First-principles data

When NbNa3I2F6 [P-3, no. 147] is calculated with r2SCAN+rVV10, the mass density is 3.54 g/cc, the energy above the lowest-energy combination of other phases is 21 meV atom⁻¹ and the cohesive energy is 4.25 eV/atom.
We ran the study of a defect (r2SCAN+rVV10, against HSE06's band edges) on the point defect H_i in LaLiSiS4 [Ama2, no. 40] and found that its defect formation energy (DFE) with EF at the center of the band gap, under defect-favoring growth conditions is 1.54 eV and its defect formation energy of interstitial hydrogen in the +1 charge state for EF at the top of the valence band is -0.23 eV.
When Br|Si1Ge3Si1|Cl at +2% strain with 15×10¹² electrons per cm² is calculated with VASP (PBE, rigid bands), the band gap change due to the Stark effect is -25 meV, the gate electrode voltage is 1.13 V and the capacitance-equivalent thickness (CET) is 1.68 nm.
When InP grown in a hydrogen ambient (10^−4 bar, 600 °C, anion share 0.7) with Mg at a doping level of 10^18 cm⁻³ and given a post-growth anneal at 600 °C is calculated with our DFT code (r2SCAN), the log₁₀ of the valence-band hole concentration in cm⁻³ is 17.92, the acceptor ionization energy is 0.0331 eV, the log10 of the compensating charge concentration in cm⁻³ is 14.13 and the μ − μ_sat is -0.238 eV.
We ran band alignment in G0W0 (on r2SCAN's bands) on TlBO3(10-14) [R-3c, no. 167] and found that its E_vac − E_VBM at the G0W0 level is 8.25 eV.
When RhYSi [Pnma, no. 62] is calculated with r2SCAN+rVV10, the atomic volume is 18 Å3/atom.
When GaInP2/GaAs (cation first, ε = +0% in GaAs) is calculated with PBEsol, the barrier strain magnitude is 0.0353 %.
When RhAcSb(101) [Pnma, no. 62] is calculated with r2SCAN, the E_surf is 0.7 J/m2.
We ran r2SCAN+rVV10 on Hf2Ge3Se [Cmcm] and found that its mass density is 9.98 g/cc, its energy above the lowest-energy combination of other phases is 4 meV atom⁻¹, its cohesive energy is 5.51 eV/atom and its electronic density of states at the Fermi level N(EF) is 0.19 per eV per atom.
When ThY2Te3 [P-6m2, no. 187] is calculated with r2SCAN+rVV10, the mass density is 7.32 g/cc, the energy above the lowest-energy combination of other phases is 33 meV atom⁻¹, the cohesive energy is 5.22 eV/atom and the electronic density of states at the Fermi level N(EF) is 0.82 per eV per atom.
When Bi8AuPt3 [R-3, no. 148] is calculated with r2SCAN+rVV10, the mass density is 13.03 g/cc, the energy above the lowest-energy combination of other phases is 6 meV atom⁻¹, the cohesive energy is 3.75 eV/atom and the electronic density of states at the Fermi level N(EF) is 0.34 per eV per atom.
When IrCr(001) [Pmma, no. 51] (no spin) is calculated with r2SCAN, the WF is 5.0 eV.
When Bi4YO4Cl7 [P-1, no. 2] is calculated with HSE06+D3, the enthalpy of formation is -1.7 eV/atom.
When Cd ZIF with F at position 2 and N at 4 and 5 is calculated with our DFT code (PBE-D3), the static relative permittivity is 2.03, the mass density is 0.899 g/cc and the diameter of the largest sphere that fits in the pores is 13.9 Å.
We ran r2SCAN on rhombohedral AlSmO3(10-14) (remark: 4f levels left out) and found that its ionization potential is 6.7 eV.
We ran r2SCAN on the point defect H_i in Ni3Sc2 [Immm, no. 71] and found that its binding energy (BE) of one additional H atom is 0.36 eV, its effective volume of one added hydrogen atom is 1.7 Å³ and its change in total magnetic moment of the cell on adding one H atom is 0.00 μ_B.
We ran r2SCAN on B2 CsCl and found that its enthalpy of formation is -2.2 eV/atom. Measurements on it find a formation enthalpy of -443.1 kJ/mol, or -2.296 eV/atom (298.15 K, evaluated thermochemical data).
When RbBr2F [P-6m2, no. 187] is calculated with r2SCAN, the magnetic moment is 0.0 μ_B/atom.
When the (0001) surface of In3SnI5 [P-3m1] is calculated with r2SCAN+rVV10, the E_surf is 0.0 J/m2.
We ran r2SCAN on AuYSb [F-43m, no. 216] and found that its magnetic moment is 0.0 μ_B/atom.
When TlNaCs2F6 [Fm-3m, no. 225] is calculated with r2SCAN, the hole effective mass in the heaviest direction is 17.31 m_e, the energy separation between the highest and second-highest valence bands at the VBM k-point is 0.00 eV, the minimum CB to CB+1 separation ΔE_min around the CBM is 4.55 eV and the smallest energy separation to the next band among states near the valence band maximum is 0.00 eV.
We ran r2SCAN on YSbO4 [I4_1/a, no. 88] and found that its magnetic moment is 0.0 μ_B/atom.
When Au3Pd2Sm [Imm2, no. 44] is calculated with r2SCAN, the mass density is 14.13 g/cc, the energy above the lowest-energy combination of other phases is -55 meV atom⁻¹ and the electronic density of states at the Fermi level N(EF) is 0.20 per eV per atom.
We ran BEEF-vdW on Hf2CH [P3m1, no. 156] and found that its atomic volume is 13 Å3/atom.